Computed values

[DFT (r2SCAN)] calcium selenide CaSe [P6₃/mmc, No. 194], (101̄2) slab: surface energy = 0.70 J/m2
[r2SCAN+U] copper platinum tin oxide CuPt₂SnO₇ [P1̄, No. 2]: largest atomic moment = 0.68 μB, magnetisation = 0.00 T, lead of parallel spins over the best other order = -4 meV per magnetic atom
[DFT (r2SCAN)] lithium nickel phosphide LiNi₂P₂ [I4/mmm, No. 139], (105) slab, nonmagnetic calculation: surface energy = 1.01 J/m2
[DFT (r2SCAN)] cerium hafnium oxide CeHf₇O₁₆ [P4̄2m, No. 111], temperature: 300: lattice thermal conductivity in its best direction at 300 K by the Boltzmann equation in r2SCAN = 9.03 W/(m K), mean lattice thermal conductivity with one isotope of each element at 300 K by the Boltzmann equation in r2SCAN = 7.52 W/(m K), share of the heat-carrying phonons' scattering that is by four-phonon collisions at 300 K by the Boltzmann equation in r2SCAN = 9.2 %, free path beyond which half of the heat is carried at 300 K by the Boltzmann equation in r2SCAN = 31.5 nm, lattice thermal conductivity along a at 300 K by the Boltzmann equation in r2SCAN = 9.03 W/(m K), lattice thermal conductivity along b at 300 K by the Boltzmann equation in r2SCAN = 9.03 W/(m K)
[the RPA on formation and cohesion (on r2SCAN's orbitals)] Sn2S3 [R-3m] (remark: from white Sn): formation energy by the RPA = -0.43 eV per atom [measured: Sn2S3 (Pnma): formation enthalpy -63 kcal/mol, or -0.546 eV/atom (298 K)]
[r2SCAN+U] Ba6Ni5O15 [R32] (remark: the magnetic order is undecided): largest atomic moment = 1.69 μB, magnetisation = 0.06 T, lead of parallel spins over the best other order = 0.0 meV per magnetic atom
[HSE06+D3] tellurite (TeO₂): formation energy = -0.99 eV/atom [measured: formation enthalpy -323 kJ/mol (orthorhombic)]
[DFT (r2SCAN)] rhodium iridium oxide RhIrO₄ [P4̄2₁m, No. 113]: computed band gap = 0.00 eV
[DFT (r2SCAN)] Be₇SiN₆ [P4̄m2, No. 115], (100) slab: surface energy = 2.13 J/m2
[r2SCANh] Zn2I5Cl [C2/c]: computed band gap = 2.82 eV
[r2SCAN+D4] Sb₄Te₃ [R3̄m, No. 166]: magnetic moment = 0.00 μB/atom
[DFT (r2SCAN)] neodymium zinc germanide NdZn₂Ge₂ [I4/mmm, No. 139], (116) slab: work function = 3.93 eV
[r2SCAN, from the optical spectrum] lithium aluminum nitride Li₈AlN [P3m1, No. 156]: plasma energy of the free electrons = 5.14 eV
[DFT (r2SCAN)] copper beryllium aluminum oxide CuBeAlO₃ [R3m, No. 160]: shear modulus = 106 GPa, Young's modulus = 270 GPa
[r2SCAN+rVV10] alpha-BeCl2 [Ibam]: magnetic moment = 0.00 μB/atom
[Boltzmann equation in r2SCAN+U] calcium cobalt oxide Ca₂Co₁₁O₂₂ [P1̄, No. 2], temperature: 300: mean width of the phonons, as a share of their frequency, in r2SCAN+U at 300 K = 0.6 %
[DFT (r2SCAN)] LiSm₃SnSe₃S₄ [P6₃, No. 173] (remark: 4f levels left out): computed band gap = 2.13 eV
[phonons at Γ and the response to a field (r2SCAN+rVV10)] indium selenide In₄Se₅ [C2, No. 5], temperature: 600, carriers: electrons, doping: 19: static permittivity, as AMSET was given it = 20.4, polar phonon's effective energy = 14 meV
[optB86b-vdW] S [P3₂21, No. 154]: volume = 23.6 Å³/atom [measured: S (Fddd): volume 25.78 Å³/atom (diffraction)]
[r2SCAN+U] Pb4Bi3Fe2Cr3O16 [Cm]: largest atomic moment = 3.75 μB, magnetisation = 0.00 T, lead of parallel spins over the best other order = -38 meV per magnetic atom
[DFT (r2SCAN)] Heusler Ru₂ZrSn: density = 10.28 g/cm³, cohesive energy = 6.04 eV/atom, states at Fermi level = 0.021 per eV per atom
[DFT (r2SCAN)] Sr₂TiGeO₆ [Fm3̄m, No. 225], (311) slab, alt. termination: surface energy = 1.67 J/m2
[hybrid DFT (HSE06)] cesium hafnium selenide Cs₄HfSe₄ [P4̄3n, No. 218]: computed band gap = 3.70 eV
[HSE06+D3] platinum tin sulfide PtSn₃S₈ [P2/m, No. 10]: computed least direct gap = 2.03 eV, density = 5.36 g/cm³, energy above competing phases = 0 meV/atom